Calculated properties

AM05 predicts that rhombohedral SiC [R3m, rhombohedral] has a calculated band gap of 0.00 eV. In experiments on SiC (4H, P63mc), the band gap is 3.2 eV (indirect).
rSCAN predicts that orthorhombic W3O8 [Cmmm, orthorhombic] has a calculated band gap of 0.00 eV.
PBE+SOC gives PdSn [Pnma] a calculated band gap of 0.00 eV. When PdSn (Pnma) is measured, the band gap is 0 eV (B31, a metal, no gap).
PBE predicts that BaCaCu2O4 [Amm2] (on the lattice of BaSrCu2O4) has a calculated band gap of 0.00 eV.
LDA gives YGe2InTe5 [P3m1] (remark: doubtful: the gap is so narrow that the bands may be crossed or inverted) a calculated band gap of 0.09 eV.
HSE06@PBE predicts that HfSiC2 [P63mc] (at 10 GPa) has a calculated band gap of 1.68 eV.
HSE06 gives trigonal GaAl2P3 [P3m1, trigonal] a calculated band gap of 2.25 eV.
PBEsol predicts that rhombohedral ScAlO3 [R3, rhombohedral] (R3 configuration, 62% heteroatomic pairs) has a calculated band gap of 4.41 eV.
GW (G0W0 from PBE) predicts that cubic Al4AsP3 [P-43m, cubic] has a calculated band gap of 1.93 eV.
LDA gives rhombohedral Ag2I3 [R-3c, rhombohedral] (under an applied pressure of 1.5 GPa) (remark: doubtful: it relaxed to a cell whose proportions differ from the given one's by over 8%) a calculated band gap of 0.00 eV.
r2SCAN gives Hf4N3 [I4/mmm] (-0.5% biaxial strain in the (001) plane) a calculated band gap of 0.00 eV.
r2SCAN+rVV10 gives orthorhombic WMoP2I2 [Pmc2_1, orthorhombic] (uniaxial strain ∥ [001]: +1%) a calculated band gap of 0.00 eV.
GLLB-SC predicts that GaAlN2 [P3m1] (+1% biaxial strain in the (0001) plane) has a calculated band gap of 4.42 eV.
r2SCAN predicts that orthorhombic Ba2Sr2MoRuO8 [Amm2, orthorhombic] (under biaxial strain of -2% in the (001) plane) has a calculated band gap of 0.17 eV.
HSE06 predicts that trigonal WMoSSe3 [P3m1, trigonal] has a calculated band gap of 1.24 eV.
LAK gives cubic double perovskite Sr2AlSbO6 (uniaxial strain ∥ [110]: +0.75%) a calculated band gap of 3.20 eV.
PBEsol predicts that trigonal Cd2BeS2Se [P3m1, trigonal] has a calculated band gap of 0.88 eV.
PBE0 predicts that tetragonal InAlSb2 [P-4m2, tetragonal] (+1% strain along the [100] axis, no transverse cell relaxation) has a calculated band gap of 1.83 eV.
PBE predicts that Sc4AlN5 [R-3m] has a calculated band gap of 0.15 eV.
PBE predicts that NiRu [R-3m] (+3.6% biaxial strain in the (0001) plane) has a calculated band gap of 0.00 eV.
r2SCAN predicts that C15 LaAl2 has a calculated band gap of 0.00 eV. In the lab, it shows a band gap of 0 eV (a metal, no gap).
HSE06@PBE predicts that Mg4SnSiO8 [F-43m] has a calculated band gap of 4.98 eV.
PBEsol gives tetragonal RhNiAs [P4/nmm, tetragonal] a calculated band gap of 0.00 eV.
PBE gives tetragonal TiRu2In [P4/mmm, tetragonal] a calculated band gap of 0.00 eV.
GW (G0W0 from PBEsol) gives tetragonal CdZn3O4 [P-4m2, tetragonal] a calculated band gap of 1.02 eV. Measurements on CdZn3O4 (alloy, P63mc) find a band gap of 2.46 eV (film, near-band-edge luminescence).
RPBE predicts that tetragonal Ba3HfTi2O9 [P4mm, tetragonal] (under biaxial strain of -2.4% in the (001) plane) has a calculated band gap of 1.79 eV.
PW91 predicts that orthorhombic TaSbO5 [Amm2, orthorhombic] has a calculated band gap of 1.30 eV.
HSE06@PBE predicts that monoclinic Cd2TeSe [Cm, monoclinic] (uniaxial strain ∥ [010]: -3%) has a calculated band gap of 1.03 eV.
HSEsol gives TiSi2O6 [C222] (-2.4% uniaxial strain along [010], other dimensions held) a calculated band gap of 5.97 eV.
PBE predicts that orthorhombic Sn8SiC [Imm2, orthorhombic] has a calculated band gap of 0.00 eV.
PBE0 predicts that orthorhombic Ta2O5 [Pbam, orthorhombic] (under biaxial strain of -2% in the (001) plane) has a calculated band gap of 5.22 eV. Measurements on unstrained Ta2O5 (phase not stated) find a band gap of 3.9 eV.
HSE06 predicts that orthorhombic CaCdZn2O4 [Amm2, orthorhombic] (under biaxial strain of +3% in the (010) plane, other dimensions fixed) has a calculated band gap of 2.21 eV.